Calculated properties

triclinic Ga4AlNP4 (space group P1, #1), -1.6% biaxial strain in the (001) plane / PET-OMAD-S (machine-learned potential) / strain-induced change in total energy 5.005 meV atom⁻¹ / average of the two in-plane principal stresses (tension taken as positive) -2.814 GPa
orthorhombic Ru3Cr (space group Imm2, #44) / PET-OMat-S (machine-learned potential) / formation energy 0.02 eV per atom
orthorhombic Al6Au5Ag3 (space group Amm2, #38), at 7.5 GPa / MVS / calculated VBM–CBM gap 0.00 eV
tetragonal In3KAs2Se2 (space group P-4m2, #115) / DFT (LDA) / volume per atom 30.7 A^3/atom
Sc6Sn2As (space group P-62m) / PET-MAD-S 1.6 (machine-learned potential) / incompressibility 72 GPa
Zn5CdS2Se4 (space group P1) / DFT-PBEsol / electron effective mass m* 0.11 mₑ
W2B (space group I4/mcm), at 9 GPa / DFT (LDA) / DOS within ~0.2 eV of EF 0.578 states/eV per atom
ceria (CeO2) (space group Fm-3m) / PET-OMat-S (machine-learned potential) / volume per atom 13.6 A^3/atom [experimental value: volume 13.20 Å³/atom (diffraction)]
triclinic C8H5BrN4 (space group P-1, #2), at 3 GPa / r2SCAN+rVV10 / volume per atom 9.6 A^3/atom
TaW4MoAs6 (space group P3m1), -0.8% uniaxial strain along [0001] / DFT-PBEsol / volume per atom 17.1 A^3/atom
Magnéli phase W10O29, +3.6% shear strain between [001] and [010] / hybrid DFT (HSE06) (remark: doubtful: the cell isn't fully relaxed) / DOS within ~0.4 eV of EF 0.086 states/eV per atom / strain-induced change in total energy 2.809 meV atom⁻¹ / shear stress τ 2.308 GPa
Rh3GaC (space group Pm-3m) / DFT (r2SCAN) / incompressibility 239 GPa
tetragonal Ti2SrPbO6 (space group P4/mmm, #123), at 6 GPa / mBJ (remark: doubtful) / hole effective mass (harmonic mean over directions) 0.940 mₑ
cubic ZnCoPtTa (space group F-43m, #216) / BLYP (remark: not the ground state) / net magnetization 0.33 μB/atom
tetragonal ReNb8 (space group I4/mmm, #139) / PET-OMat-S (machine-learned potential) / VRH shear modulus G 26.66 GPa / Hill-averaged Young's modulus 76.34 GPa / C11 258.1 GPa / C12 146.3 GPa / C13 148.6 GPa / C33 270.8 GPa
orthorhombic Ir6NbTi5 (space group Immm, #71), on the lattice of Ti5NbCo6 / DFT-PBEsol / Debye temperature derived from elastic moduli 453.6 K
monoclinic CdZnSr4O6 (space group C2/m, #12), at 6 GPa / hybrid DFT (HSE06) / a 5.244 Å / lattice parameter b 13.15 Å / c-axis length 5.240 Å / crystal density 5.830 g/cm3 / nearest-neighbor distance averaged over all atoms 2.172 Å / distance from zinc to the closest atom in its first coordination shell 1.890 Å
orthorhombic SnZrCa2O6 (space group Pmm2, #25), on the lattice of Pb2ZrSnO6 / r2SCAN+rVV10 (remark: doubtful) / hole effective mass (harmonic mean over directions) 1.619 mₑ
cubic silver tantalate / LDA (VWN) / hole effective mass (harmonic mean over directions) 1.644 mₑ
CsZnP (space group P-6m2), -2.4% uniaxial strain along [1-100] / r2SCAN0+SOC / calculated VBM–CBM gap 2.20 eV
Ru4Zn3Sn (space group I4/mmm) / DFT (LDA) / softest optical mode frequency at q = 0 (negative if unstable) 72.09 1/cm
ZnOsPd6 (space group P4/mmm) / MACE-MPA-0 (machine-learned potential) / VRH shear modulus G 70.16 GPa / Hill-averaged Young's modulus 185.6 GPa / C11 238.3 GPa / C12 150.3 GPa / C13 143.0 GPa / C33 224.8 GPa
rhombohedral ordered GaTe0.5S0.5 (space group R3m, #160), -1% uniaxial strain along [1-100] / evGW0@r2SCAN / calculated VBM–CBM gap 1.77 eV
cubic barium aluminum niobate (space group Fm-3m, #225), +2% biaxial strain in the (111) plane, other dimensions held / LAK / calculated VBM–CBM gap 3.54 eV